formula, space group, system, functional, remark, result, observed
monoclinic Cr2K2O7, No. 15, "vanadium dopant on a Cr site, 1 of 8 replaced", r2SCAN meta-GGA, doubtful, theoretical maximum bandgap in the neighbourhood of the Fermi energy 1.986 eV, -
monoclinic ordered Mg0.5Zn0.5O, No. 10, "F_i^×, 32-atom supercell", CAM-B3LYP, doubtful, theoretical maximum bandgap in the neighbourhood of the Fermi energy 5.256 eV; total magnetic moment per cell 1 μB; largest local spin magnetic moment μ_spin 0.464 μB, "Mg0.5Zn0.5O (alloy, P63mc): band gap 4.5 eV (film)"
monoclinic ZnCaTeO5, No. 15, -, rev-vdW-DF2, -, theoretical maximum bandgap in the neighbourhood of the Fermi energy 1.937 eV; theoretical HOMO-LUMO energy gap ΔEHL 1.937 eV, -
β-NaFeO2-type InLiS2, -, "V_S^× (site 1 of 2), 32-atom supercell", HSE06 hybrid DFT, -, theoretical maximum bandgap in the neighbourhood of the Fermi energy 3.054 eV; theoretical HOMO-LUMO energy gap ΔEHL 3.054 eV, "undoped InLiS2 (orthorhombic, Pna21): band gap 3.57 eV"
3R-GaSe, -, "Ir_Ga (site 2 of 2), 1 of 14 replaced", HISS, -, theoretical maximum bandgap in the neighbourhood of the Fermi energy 1.580 eV; theoretical HOMO-LUMO energy gap ΔEHL 1.580 eV; total magnetic moment per cell 2 μB; largest local spin magnetic moment μ_spin 1.045 μB, undoped GaSe (R3m): band gap 2.0 eV
triclinic Ga3BAs4, No. 1, "As_Ga^× (site 2 of 3), 32-atom supercell", r2SCAN meta-GGA, -, theoretical maximum bandgap in the neighbourhood of the Fermi energy 0.375 eV; theoretical HOMO-LUMO energy gap ΔEHL 0.040 eV, -
SrWO4, C2/c, "Ta substituting for Sr, 1 in 4", HSE06 hybrid DFT, "doubtful: a hybrid seldom loses a moment, so this one has probably kept a false state from its start", theoretical maximum bandgap in the neighbourhood of the Fermi energy 3.530 eV; theoretical HOMO-LUMO energy gap ΔEHL 0.000 eV; total magnetic moment per cell 0.028 μB; largest local spin magnetic moment μ_spin 0.004 μB, -
orthorhombic ordered Cd0.75Zn0.25O, No. 31, "S_O (site 2 of 3), 1 of 16 replaced", LC-ωPBE, -, theoretical maximum bandgap in the neighbourhood of the Fermi energy 6.383 eV; theoretical HOMO-LUMO energy gap ΔEHL 6.383 eV, "undoped Cd0.75Zn0.25O (alloy, Fm-3m): optical gap 2.8 eV"
Mg2PN3, Cmc21, "Pb substituting for P, 1 in 8", r2SCAN meta-GGA, -, theoretical maximum bandgap in the neighbourhood of the Fermi energy 3.211 eV; theoretical HOMO-LUMO energy gap ΔEHL 0.000 eV, "undoped Mg2PN3 (Cmc21): band gap 5.3 eV (powder, N K-edge X-ray emission and absorption spectroscopy)"
triclinic Na2BSO4F3, No. 2, -, r2SCAN meta-GGA, -, theoretical maximum bandgap in the neighbourhood of the Fermi energy 6.843 eV; theoretical HOMO-LUMO energy gap ΔEHL 6.843 eV, -
trigonal Ge2Si, No. 157, -, HSE12s, -, theoretical maximum bandgap in the neighbourhood of the Fermi energy 0.850 eV; theoretical HOMO-LUMO energy gap ΔEHL 0.850 eV, -
perovskite TaKO3, -, "S_O, doped with 4.17% sulfur", DFT (PBEsol), -, theoretical maximum bandgap in the neighbourhood of the Fermi energy 1.837 eV; theoretical HOMO-LUMO energy gap ΔEHL 1.837 eV, "undoped TaKO3 (perovskite, Pm-3m): band gap 3.5 eV"
Ruddlesden-Popper SnBa2O4, -, "C_O (next to 1 Sn), doped with 25% carbon", HSE06 hybrid DFT, -, theoretical maximum bandgap in the neighbourhood of the Fermi energy 1.308 eV; theoretical HOMO-LUMO energy gap ΔEHL 1.308 eV; total magnetic moment per cell 2 μB, -
beta-NbBiO4, -, "Pt_Bi (7-fold site), doped with 25% platinum", DD-RSH-CAM, doubtful, theoretical maximum bandgap in the neighbourhood of the Fermi energy 2.569 eV, "NbBiO4 (P-1): optical gap 3.36 eV (at an unstated temperature, by diffuse reflectance, on a polycrystal)"
orthorhombic AlGa3P2As2, No. 38, "As_i^×, 32-atom supercell", RS-DDH, -, theoretical maximum bandgap in the neighbourhood of the Fermi energy 0.738 eV; theoretical HOMO-LUMO energy gap ΔEHL 0.409 eV; total magnetic moment per cell 1 μB; largest local spin magnetic moment μ_spin 0.175 μB, -
tetragonal ScMgNO, No. 123, "V_N^×, 32-atom supercell", rVV10, -, theoretical maximum bandgap in the neighbourhood of the Fermi energy 0.487 eV; theoretical HOMO-LUMO energy gap ΔEHL 0.000 eV, -
ZrGeO4, I41/a, "Te substituting for Ge, 1 in 4", HSE06 hybrid DFT, -, theoretical maximum bandgap in the neighbourhood of the Fermi energy 3.673 eV; theoretical HOMO-LUMO energy gap ΔEHL 3.673 eV, -
triclinic Sn2Pb3MgTe6, No. 2, "Sn_Te^× (next to 2 Mg, 3 Pb and 1 Sn), 36-atom supercell", HSE06 hybrid DFT, -, theoretical maximum bandgap in the neighbourhood of the Fermi energy 0.628 eV; theoretical HOMO-LUMO energy gap ΔEHL 0.000 eV, -
K2FeGeTe4, I-42m, -, sX-LDA, "doubtful: the k-points may have missed a band edge, or a crossing of bands", theoretical maximum bandgap in the neighbourhood of the Fermi energy 0.431 eV; theoretical HOMO-LUMO energy gap ΔEHL 0.431 eV, -
tetragonal AgRb5O2Te, No. 123, "V_Ag^×, 36-atom supercell", DD-PBE0, "doubtful: the run may have ended in a false, metastable or unconverged electronic or spin state", theoretical maximum bandgap in the neighbourhood of the Fermi energy 3.450 eV; theoretical HOMO-LUMO energy gap ΔEHL 3.450 eV; largest local spin magnetic moment μ_spin 0.395 μB, -
Mg4Zn4S7Se, P3m1, "Bi substituting for Zn (site 4 of 4), 1 in 12", HSE06 hybrid DFT, -, theoretical maximum bandgap in the neighbourhood of the Fermi energy 1.506 eV; theoretical HOMO-LUMO energy gap ΔEHL 1.256 eV; total magnetic moment per cell 1 μB; largest local spin magnetic moment μ_spin 0.329 μB, -
BaP2O4H4, Ccce, "neutral Ba vacancy, 44-atom cell", HSE06+D3(BJ), -, theoretical maximum bandgap in the neighbourhood of the Fermi energy 6.056 eV; theoretical HOMO-LUMO energy gap ΔEHL 0.030 eV, -
orthorhombic Al2Ga4In6GeSb11, No. 42, -, HSE06 hybrid DFT, -, theoretical maximum bandgap in the neighbourhood of the Fermi energy 0.353 eV; theoretical HOMO-LUMO energy gap ΔEHL 0.000 eV, -
monoclinic Mo3WSe7Te, No. 6, -, r2SCAN meta-GGA, -, theoretical maximum bandgap in the neighbourhood of the Fermi energy 0.953 eV; theoretical HOMO-LUMO energy gap ΔEHL 0.953 eV, -